Simulation summary

Crystal & Symmetry & System & Functional & Remark & Result & expt. \\
\hline
HfZr5N6 & P-6m2 & - & optB86b-vdW & - & formation energy -1.95 eV per atom & - \\
PdAl$_2$ & No. 189 & - & optPBE-vdW & - & lowest optical phonon at the zone centre (negative if imaginary) 20.52 cm⁻¹ & - \\
AlZr & No. 129 & - & HSE06 & - & calculated band gap 0.00 eV & AlZr (Cmcm): band gap = 0 eV (metallic, no gap) \\
SrCaZnBiAs & No. 36 & - & r2SCAN+D3(BJ)-ATM & - & volume 27.5 Å³ per atom & - \\
Sr4TeSe3 & R-3m & - & optB88-vdW & - & formation energy -2.12 eV per atom & - \\
delta-AuSn & - & -1.2% isotropic strain within the (0001) plane & PBEsol & - & calculated band gap 0.00 eV & unstrained AuSn (B8_1, P63/mmc): band gap = 0 eV (a metal, no gap) \\
Al$_2$BP$_3$ & No. 156 & +3% [0001] uniaxial strain & DD-RSH-CAM & - & calculated smallest direct gap 2.071 eV & - \\
IrCuSn$_4$ & No. 123 & - & PBEsol & - & volume 21.4 Å³ per atom & - \\
B$_2$PN & No. 115 & - & PBEsol on HSE06 bands with spin–orbit coupling & doubtful & electron mobility at 300 K (mean over directions) 685.7 cm²/(V s); electron mobility at 300 K (in the basal plane) 844.8 cm²/(V s); electron mobility at 300 K (along c) 367.6 cm²/(V s); hole mobility at 300 K (mean over directions) 474.7 cm²/(V s); hole mobility at 300 K (in the basal plane) 483.0 cm²/(V s); hole mobility at 300 K (along c) 458.2 cm²/(V s) & - \\
Al$_2$O$_3$ & No. 12 & - & PBEsol & - & static dielectric constant 25.7 & Al2O3 (hexagonal, R-3c): static permittivity = 9.4 \\
Cd4SSeTe2 & R3m, no. 160 & - & r²SCAN & - & lowest optical phonon at the zone centre (negative if imaginary) 23.80 cm⁻¹; mean lattice thermal conductivity at 300 K 3.368 W/(m K); lattice thermal conductivity across the c axis at 300 K 3.608 W/(m K); mean lattice thermal conductivity at 300 K with a single isotope of each element 3.413 W/(m K) & - \\
CuAlSi$_2$O$_6$ & No. 155 & - & PBEsol & - & lowest optical phonon at the zone centre (negative if imaginary) -307.1 cm⁻¹ & - \\
Sc$_3$Zn$_2$Ga & No. 164 & - & PBEsol & - & volume 18.0 Å³ per atom & - \\
Hf$_2$Ni$_2$AlSb & No. 122 & - & SevenNet-l3i5 (machine-learned potential) & - & bulk modulus 137 GPa & - \\
Hf$_2$TaWS$_4$Se$_4$ & No. 12 & - & HSE06+D3(BJ) & - & density of states within about 0.4 eV of the Fermi level 0.336 states/eV per atom & - \\
Co$_7$Ge & No. 225 & - & PBEsol+SOC & - & calculated band gap 0.00 eV & - \\
TlAlNP & No. 26 & - & PET-OMAD-S (machine-learned potential) & - & shear modulus (Hill average) 39.99 GPa; Young's modulus (Hill average) 105.0 GPa; Poisson's ratio (Hill average) 0.312; longitudinal speed of sound in a polycrystal 4.800 km/s; transverse speed of sound in a polycrystal 2.507 km/s; elastic Debye temperature 318.4 K & - \\
CaO$_2$ & No. 205 & - & DD-r2SCANH & - & calculated smallest direct gap 7.354 eV & - \\
CaPtSn$_2$Si & No. 107 & - & PBEsol & without LO-TO splitting & highest zone-center phonon 390 cm⁻¹ & - \\
ZnS & No. 156 & +2.4% isotropic strain within the (0001) plane & r²SCAN & without LO-TO splitting & highest zone-center phonon 334 cm⁻¹ & unstrained ZnS (F-43m): highest zone-centre phonon = 278 cm⁻¹ (at 16 K, by Raman scattering) \\
Zn3Se2Te & P3m1 & - & r²SCAN & - & volume 24.6 Å³ per atom & - \\
ScInY$_2$N$_4$ & No. 12 & - & HSE06 & - & calculated smallest direct gap 2.421 eV & - \\
Ag$_2$AlAsS$_4$ & No. 1 & - & HSE06 & - & calculated smallest direct gap 2.157 eV & - \\
Zr$_3$Pt$_4$As$_4$ & No. 121 & - & PET-OMAD-S (machine-learned potential) & - & bulk modulus 112 GPa & - \\
TiSi$_3$O$_8$ & No. 47 & - & B3LYP & - & calculated smallest direct gap 2.986 eV & - \\
Y2SiMoO8 & I-4 & on the lattice of Y2GeMoO8 & PBEsol & - & lowest optical phonon at the zone centre (negative if imaginary) 90.65 cm⁻¹ & - \\
TaNiGa & No. 189 & - & r²SCAN & - & formation energy -0.36 eV per atom & - \\
LiRhSe2 & R-3m & - & HSE06 & - & volume 18.2 Å³ per atom & - \\
In$_3$Al$_3$NP$_5$ & No. 156 & +0.5% [1-100] uniaxial strain & r²SCAN & without LO-TO splitting & highest zone-center phonon 523 cm⁻¹ & - \\
Sn$_2$HfSiO$_8$ & No. 44 & - & PET-MAD-S 1.6 (machine-learned potential) & - & volume 11.1 Å³ per atom & - \\
SrZnO$_2$ & No. 166 & under an applied pressure of 6 GPa & r²SCAN & without LO-TO splitting & highest zone-center phonon 809 cm⁻¹ & - \\
rock-salt CaO & Fm-3m & +3% uniaxial strain along [110], other dimensions held & HSE06 & - & calculated band gap 5.17 eV & unstrained CaO (rock-salt, Fm-3m): band gap = 7.09 eV \\